First-principles data

According to r2SCAN meta-GGA, AuPtPdTi [I-4m2, No. 119] has a plasma frequency ωp of 4.2 eV, a Fermi velocity vF (rms) of 0.54 ×10⁶ m/s, a logarithmic moment ωln of the Eliashberg function of 17 meV, an α²F(ω)/ω-weighted RMS phonon energy of 20 meV, a λ⟨(ħω)²⟩ of 60 meV² and a λ-weighted median phonon energy of 18 meV.
At the r2SCAN meta-GGA level, MgZn2-type Ru2Zr shows a Drude plasma frequency in the a direction of 2.6 eV and a plasma energy along the c axis of 3.4 eV.
At the r2SCAN meta-GGA level, ZrScN2 [R-3m, No. 166] shows a plasma frequency ωp of 6.5 eV, a Fermi velocity vF (rms) of 0.89 ×10⁶ m/s, a logarithmic moment ωln of the Eliashberg function of 39 meV, an α²F(ω)/ω-weighted RMS phonon energy of 46 meV, a λ⟨(ħω)²⟩ of 1200 meV² and a λ-weighted median phonon energy of 39 meV.
According to r2SCAN meta-GGA, CaLa4Te5 [I4/mmm] has a plasma frequency ωp of 3.9 eV, a Fermi velocity vF (rms) of 0.57 ×10⁶ m/s, a density of states at the Fermi level for both spins of 0.61 per eV per atom, an electron-phonon interaction constant λel-ph of 0.43, a transport EPC parameter of 0.52 and a phonon energy at which the cumulative transport electron-phonon coupling reaches half its total of 8.8 meV.
At the PBEsol + SOC level, Sn5Ba [P6/mmm, No. 191] shows a plasma frequency ωp of 6.1 eV, a Fermi velocity vF (rms) of 0.97 ×10⁶ m/s, a density of states at the Fermi level for both spins of 0.43 per eV per atom, an electron-phonon interaction constant λel-ph of 0.83, a transport EPC parameter of 0.83 and a phonon energy at which the cumulative transport electron-phonon coupling reaches half its total of 5.9 meV. In experiments on Sn5Ba (P6/mmm), the electron–phonon coupling constant is 0.65 (single crystal, by McMillan's formula, McMillan equation with mu* = 0.10).
At the r2SCAN meta-GGA level, V3CP [Cmcm, No. 63] shows a plasma frequency ωp of 3.7 eV, a Fermi velocity vF (rms) of 0.27 ×10⁶ m/s, a density of states at the Fermi level for both spins of 0.77 per eV per atom, an electron-phonon interaction constant λel-ph of 0.67, a transport EPC parameter of 0.76 and a phonon energy at which the cumulative transport electron-phonon coupling reaches half its total of 27 meV.
At the r2SCAN meta-GGA level, Ru3W [P-6m2, No. 187] shows a plasma frequency ωp of 7.0 eV, a Fermi velocity vF (rms) of 0.51 ×10⁶ m/s, a logarithmic moment ωln of the Eliashberg function of 18 meV, an α²F(ω)/ω-weighted RMS phonon energy of 20 meV, a λ⟨(ħω)²⟩ of 320 meV² and a λ-weighted median phonon energy of 19 meV.
According to r2SCAN meta-GGA, Ni2CaAs2 [I4/mmm, No. 139] has a Drude plasma frequency in the a direction of 4.3 eV and a plasma energy along the c axis of 5.7 eV. In the lab, Ni2CaAs2 (I4/mmm) shows a plasma energy of 4.34 eV (single crystal, in the basal plane, 300 K, ab-plane reflectance).
At the r2SCAN meta-GGA level, Ru2B3 [P63/mmc] shows a plasma frequency ωp of 4.9 eV, a Fermi velocity vF (rms) of 0.68 ×10⁶ m/s, a density of states at the Fermi level for both spins of 0.18 per eV per atom, an electron-phonon interaction constant λel-ph of 0.13, a transport EPC parameter of 0.13 and a phonon energy at which the cumulative transport electron-phonon coupling reaches half its total of 32 meV.
According to r2SCAN meta-GGA, Pd2Si [I4/mmm] has a Drude plasma frequency in the a direction of 6.2 eV and a plasma energy along the c axis of 8.7 eV. As measured, Pd2Si (P-62m) has a plasma energy of 2.8 eV (Drude fit to optical constants).
According to r2SCAN meta-GGA, fluorite-type NiSi2 has a plasma frequency ωp of 5.4 eV, a Fermi velocity vF (rms) of 0.73 ×10⁶ m/s, a logarithmic moment ωln of the Eliashberg function of 20 meV, an α²F(ω)/ω-weighted RMS phonon energy of 28 meV, a λ⟨(ħω)²⟩ of 210 meV² and a λ-weighted median phonon energy of 20 meV. As measured, it has a plasma energy of 4.6 eV (Drude fit to optical constants).
At the r2SCAN meta-GGA level, Nb2CTeSe [P3m1, No. 156] shows a Drude plasma frequency in the a direction of 2.3 eV and a plasma energy along the c axis of 0.52 eV.